* ZrTi2Ga4 [I4/mmm]: DFT (r2SCAN) formation energy -0.58 eV/atom
* LiFeP [P4/nmm, no. 129]: r2SCAN+rVV10 formation energy -0.59 eV/atom
* CsPt3TlPb3 [R-3m, no. 166]: DFT (r2SCAN) formation energy -0.22 eV/atom
* Ca2GaGeN2 [P4mm]: r2SCAN+rVV10 formation energy -0.89 eV/atom
* HfNbCo3Ga [R3m, no. 160]: DFT (r2SCAN) formation energy -0.25 eV/atom
* ordered In0.25Ga0.75Te [R3m, no. 160]: HSE06+D3 formation energy -0.38 eV/atom
* tellurium monoiodide (TeI) [R-3m, no. 166]: optB86b-vdW formation energy -0.07 eV/atom; vs observed: TeI (α, P-1): formation enthalpy -0.0412 eV/atom (298.15 K, vapour pressure)
* Mg3Ga [I4/mmm, no. 139]: DFT (r2SCAN) formation energy -0.08 eV/atom
* LiTiTe2 [P-3m1, no. 164]: r2SCAN+rVV10 formation energy -0.98 eV/atom
* Pb3SnSe3I2 [R3m, no. 160]: r2SCAN+rVV10 formation energy -0.62 eV/atom
* CuAsTe2 [P63mc, no. 186]: DFT-PBE formation energy 0.02 eV/atom
* YCd2AuS4 [P-3m1, no. 164]: r2SCAN+rVV10 formation energy -1.14 eV/atom
* K2SnO2 [P212121, no. 19]: r2SCAN+rVV10 formation energy -1.60 eV/atom
* Tl5Se2I [I4/mcm, no. 140]: DFT-PBE formation energy -0.45 eV/atom; vs observed: formation enthalpy -345.3 kJ/mol, or -0.4473 eV/atom (298 K, EMF)
* CsBiP2Se6 [P21, no. 4]: r2SCAN+rVV10 formation energy -0.51 eV/atom
* strontium plumbate (SrPbO3) [Pm-3m, no. 221]: DFT (r2SCAN) formation energy -1.81 eV/atom; vs observed: SrPbO3 (Pnma): formation enthalpy -949.4 kJ/mol (powder, 298.15 K, isoperibol solution calorimetry in 6M HCl)